Formula  Space group  measured  Method  V/N [Å³/atom]
cubic Laves phase NbCo$_{2}$  -  volume = 12.95 Å³/atom (diffraction)  PBEsol  12.2
cubic GdIn$_{3}$  Pm$\bar{3}$m, No. 221  -  PBE  25.6
B2 YCu  -  -  revPBE  21.6
monoclinic Cs$_{2}$ZnGe$_{3}$S$_{8}$  P2$_{1}$/c, No. 14  volume = 27.55 Å³/atom (293 K, diffraction)  LDA  25.2